Simulation summary

DFT-HSE06 run on cubic CrSe2 (Pa-3, #205) finished: theoretical band gap Eg = 0.00 eV; vs lab value: CrSe2 (1H (trigonal prismatic) monolayer, P63/mmc): band gap = 0.75 eV (monolayer, film, nanostructure, scanning tunneling spectroscopy)
HSE12s run on Li3ClI2 (Imm2), +0.75% biaxial strain in the (001) plane finished: theoretical band gap Eg = 5.22 eV